{"compound": "Ge3Pt2", "space_group": "#164", "method": "PET-OMAD-S (machine-learned potential)", "remark": "without LO-TO splitting", "ω_max(Γ) [cm-1]": 192}
{"compound": "In2LiRu", "space_group": "#225", "method": "PBEsol", "remark": "without LO-TO splitting", "ω_max(Γ) [cm-1]": 347}
{"compound": "CaPb2Bi2", "space_group": "P-3m1", "method": "PET-OMAD-S (machine-learned potential)", "remark": "without LO-TO splitting", "ω_max(Γ) [cm-1]": 110}
{"compound": "cuprite (dicopper oxide)", "system": "at 4 gigapascals", "method": "PBEsol", "remark": "without LO-TO splitting", "ω_max(Γ) [cm-1]": 686, "experiment": "Cu2O (cuprite, Pn-3m) at ambient pressure: highest zone-centre phonon 605 cm⁻¹ (single crystal, infrared reflectance with Kramers-Kronig transformation)"}
{"compound": "As3Ga2In", "space_group": "#119", "method": "PBEsol", "remark": "without LO-TO splitting", "ω_max(Γ) [cm-1]": 250}
{"compound": "TiAlN2", "space_group": "P-4m2", "method": "PBEsol", "remark": "without LO-TO splitting", "ω_max(Γ) [cm-1]": 656}
{"compound": "AgAlCu2", "space_group": "#164", "method": "r2SCAN", "remark": "without LO-TO splitting", "ω_max(Γ) [cm-1]": 323}
{"compound": "InBNSb", "space_group": "R3m", "method": "MACE-MPA-0 (machine-learned potential)", "remark": "without LO-TO splitting", "ω_max(Γ) [cm-1]": 650}
{"compound": "ordered AlP0.5Sb0.5", "space_group": "#115", "method": "PET-OMAD-S (machine-learned potential)", "remark": "without LO-TO splitting", "ω_max(Γ) [cm-1]": 385}
{"compound": "delta-titanium dihydride", "system": "at 3 gigapascals", "method": "PBEsol", "remark": "without LO-TO splitting", "ω_max(Γ) [cm-1]": 1338}
{"compound": "D019 trititanium aluminide", "system": "at 4.5 gigapascals", "method": "PBEsol", "remark": "without LO-TO splitting", "ω_max(Γ) [cm-1]": 342}
{"compound": "B3 beryllium telluride", "system": "+1.2% (110) biaxial strain", "method": "PBEsol", "remark": "without LO-TO splitting", "ω_max(Γ) [cm-1]": 467, "experiment": "BeTe (F-43m): highest zone-centre phonon 461 cm⁻¹ (film, Raman scattering)"}
{"compound": "C3MoW2", "space_group": "#187", "method": "r2SCAN", "remark": "without LO-TO splitting", "ω_max(Γ) [cm-1]": 724}
{"compound": "TiMoN", "space_group": "I41md", "method": "PET-OMat-S (machine-learned potential)", "remark": "without LO-TO splitting", "ω_max(Γ) [cm-1]": 609}
{"compound": "ordered Cd0.5Hg0.5S", "space_group": "#115", "method": "PET-OMAD-S (machine-learned potential)", "remark": "without LO-TO splitting", "ω_max(Γ) [cm-1]": 277}
{"compound": "Li2CP2", "space_group": "I4/mmm", "method": "PET-OMat-S (machine-learned potential)", "remark": "without LO-TO splitting", "ω_max(Γ) [cm-1]": 1221}
{"compound": "γ-magnesium silver antimonide", "method": "LDA", "remark": "without LO-TO splitting", "ω_max(Γ) [cm-1]": 185}
{"compound": "NiAgCu2", "space_group": "P4/mmm", "method": "MACE-MPA-0 (machine-learned potential)", "remark": "without LO-TO splitting", "ω_max(Γ) [cm-1]": 220}
{"compound": "rock-salt zirconium mononitride", "method": "r2SCAN", "remark": "without LO-TO splitting", "ω_max(Γ) [cm-1]": 488}
{"compound": "ordered Ga0.5Al0.5Sb", "space_group": "#115", "method": "PBEsol", "remark": "without LO-TO splitting", "ω_max(Γ) [cm-1]": 325}
{"compound": "rhombohedral antimony", "method": "SevenNet-0 (machine-learned potential)", "remark": "without LO-TO splitting", "ω_max(Γ) [cm-1]": 136, "experiment": "highest zone-centre phonon 150 cm⁻¹ (at room temperature, by Raman spectroscopy, on crystalline antimony of 99.999% purity)"}
{"compound": "Ge2LaSi2", "space_group": "#164", "method": "r2SCAN", "remark": "without LO-TO splitting", "ω_max(Γ) [cm-1]": 323}
{"compound": "hexagonal diamond silicon", "space_group": "#194", "system": "uniaxial strain ∥ [11-20]: +0.8%", "method": "PBEsol", "remark": "without LO-TO splitting", "ω_max(Γ) [cm-1]": 502, "experiment": "unstrained Si (4-layer polytype, P63/mmc): highest zone-centre phonon 516 cm⁻¹ (powder, Raman at room temperature)"}
{"compound": "TaVN2", "space_group": "P-6m2", "method": "r2SCAN", "remark": "without LO-TO splitting", "ω_max(Γ) [cm-1]": 654}
{"compound": "rock-salt hafnium monocarbide", "system": "at 16 gigapascals", "method": "r2SCAN", "remark": "without LO-TO splitting", "ω_max(Γ) [cm-1]": 473}
{"compound": "niccolite (nickel arsenide)", "system": "uniaxial strain ∥ [0001]: -0.75%", "method": "PBEsol", "remark": "without LO-TO splitting", "ω_max(Γ) [cm-1]": 309}
{"compound": "hcp elemental silver", "space_group": "#194", "system": "-0.5% (0001) biaxial strain", "method": "GFN1-xTB (tight binding)", "remark": "without LO-TO splitting", "ω_max(Γ) [cm-1]": 161}
{"compound": "Al2InNP2", "space_group": "#156", "method": "PBEsol", "remark": "without LO-TO splitting", "ω_max(Γ) [cm-1]": 680}
{"compound": "N3TiZr2", "space_group": "#139", "method": "PBEsol", "remark": "without LO-TO splitting", "ω_max(Γ) [cm-1]": 615}
{"compound": "TiAgCuAl", "space_group": "P4mm", "method": "PBEsol", "remark": "without LO-TO splitting", "ω_max(Γ) [cm-1]": 310}
{"compound": "CaCu5", "space_group": "#191", "system": "with the lattice vectors of SrCu5", "method": "LDA", "remark": "without LO-TO splitting", "ω_max(Γ) [cm-1]": 265}
{"compound": "potassium fluoride (KF)", "space_group": "#225", "method": "PET-OMAD-S (machine-learned potential)", "remark": "without LO-TO splitting", "ω_max(Γ) [cm-1]": 175, "experiment": "highest zone-centre phonon 185.8 cm⁻¹"}